Simulation summary

PBEsol run on tetragonal YNiSi (I41md) finished: mass density = 5.523 g/cm³, average nearest-neighbor distance = 2.496 Å, cell length a = 3.958 Å, c lattice constant = 13.49 Å, avg. NN distance at the Y site (12 neighbors) = 3.009 Å
r2SCAN+D3(BJ) run on trigonal YInI (P-3m1) finished: cell volume per atom = 32.8 Å^3/atom
HSE06 run on tetragonal FrRb2NbTe4 (I-42m) finished: cell volume per atom = 46.9 Å^3/atom
PBEsol run on tetragonal Pt4Ni5 (I4/mmm) finished: cell length a = 7.805 Å, c lattice constant = 3.716 Å, mass density = 15.76 g/cm³, average nearest-neighbor distance = 2.515 Å, shortest Pt–neighbor distance in the first coordination shell = 2.500 Å, longest Pt bond length in the first coordination shell = 2.805 Å
SevenNet-0 (machine-learned potential) run on monoclinic Mg2Cu4SiGeS6Se2 (Cm), at 15 gigapascals finished: cell volume per atom = 16.6 Å^3/atom
HSE06 run on monoclinic Li2C2N2SeS (Pm) finished: electron effective mass = 1.29 m₀
r2SCAN run on Sr2IrGa2 (C2/m) finished: cell length a = 11.71 Å, lattice parameter b = 4.378 Å, c lattice constant = 11.24 Å, mass density = 6.568 g/cm³, average nearest-neighbor distance = 2.803 Å, ∠(a, c) of the conventional cell = 117.3 degrees
MACE-MPA-0 (machine-learned potential) run on rhombohedral Mg3WO6 (R3) (remark: without LO-TO splitting) finished: highest Γ-point phonon frequency = 777 1/cm
r2SCAN run on Sn2Ge3Se2Te3 (R-3m) finished: cell length a = 4.227 Å, c lattice constant = 52.05 Å, mass density = 6.162 g/cm³, average nearest-neighbor distance = 2.970 Å
LDA run on Ga2P2Se3Te3 (P2/m) finished: enthalpy of formation = -0.10 eV atom⁻¹
LDA run on Cl (Cmce), +2.25% uniaxial strain along [100], other dimensions held (remark: doubtful) finished: hole effective mass m_h* harmonically averaged over directions = 7.499 m₀
r2SCAN+D3(BJ) run on triclinic C28H26Si2 (P-1) finished: cell volume per atom = 10.4 Å^3/atom [expt.: volume = 11.02 Å³/atom (296 K, diffraction)]
r2SCAN+D4 run on triclinic Hg4Se3S (P-1) (remark: doubtful: it includes the strain energy of another functional's geometry) finished: enthalpy of formation = -0.21 eV atom⁻¹
HSE06 run on BaSr2Ti3O9 (P4/mmm) finished: computed E_g = 3.18 eV
PBEsol run on rhombohedral Mg7Se6Te (R3m) finished: hole effective mass m_h* harmonically averaged over directions = 0.489 m₀
PBEsol+DMFT run on orthorhombic TaVAu4Ni2 (C222) finished: computed E_g = 0.00 eV
rVV10 run on C6H8N10O10 (P-1), -0.5% biaxial strain in the (001) plane finished: computed E_g = 2.20 eV
PBEsol run on monoclinic PbGe3SSe3 (Cm) finished: min. optical phonon freq. at Γ (imag. as negative) = 37.07 1/cm
HSE06 run on monoclinic CuCdGaS3 (Cc), ordered P1 structure with 71% unlike-atom pairs finished: mass density = 4.509 g/cm³, average nearest-neighbor distance = 2.323 Å, cell length a = 6.807 Å, lattice parameter b = 11.65 Å, c lattice constant = 6.800 Å, ∠(a, c) of the conventional cell = 111.0 degrees
PBEsol run on trigonal TaMo2Si3C6 (P3m1) finished: enthalpy of formation = 0.09 eV atom⁻¹
WC run on Sc3BiO (Pm-3m) finished: computed E_g = 0.00 eV
r2SCAN+rVV10 run on orthorhombic CdNi2 (Pnma) finished: cell volume per atom = 13.0 Å^3/atom
HSE06 run on tetragonal CuAuAl2Te4 (I-4), at 2 gigapascals finished: electron effective mass = 0.13 m₀
r2SCAN run on tetragonal Ag5Cu3 (P4/mmm) finished: cell volume per atom = 15.1 Å^3/atom
BEEF-vdW run on monoclinic C6N6O3 (P21) (remark: doubtful) finished: hole effective mass m_h* harmonically averaged over directions = 5.694 m₀
r2SCAN run on tetragonal IrRh2Pt12 (I4/m), at 20 gigapascals finished: optical reflectance for 589 nm light = 78.74 %, k (589 nm) = 5.471, index of refraction n for 193 nm light = 0.949, k (193 nm) = 1.566
r2SCAN0 run on monoclinic BeCdHg4Zn2Te8 (Cm), at 4 gigapascals finished: computed smallest direct gap = 1.812 eV
r2SCAN run on monoclinic Ba2SrCdTe4 (P2/m) finished: computed smallest direct gap = 1.252 eV
PBEsol run on orthorhombic Pt5Au (Cmmm) finished: enthalpy of formation = 0.05 eV atom⁻¹
HSE06 run on tetragonal Ag2F3 (P4/mmm) (remark: doubtful: the run may have ended in a false, metastable or unconverged electronic or spin state) finished: density of states within about 0.2 eV of the Fermi energy = 0.262 states/eV per atom
r2SCAN run on monoclinic Ti2PtNi (P21/m) finished: mass density = 10.02 g/cm³, average nearest-neighbor distance = 2.621 Å, cell length a = 4.811 Å, lattice parameter b = 4.406 Å, c lattice constant = 5.497 Å, ∠(a, c) of the conventional cell = 96.37 degrees
PET-OMat-S (machine-learned potential) run on tetragonal VTl2F4 (I4/mmm), biaxially strained by -2% in the (110) plane finished: E(ε) − E(0) = 2.794 meV per atom, direction-averaged in-plane stress σ_ip (positive for tension) = -1.289 GPa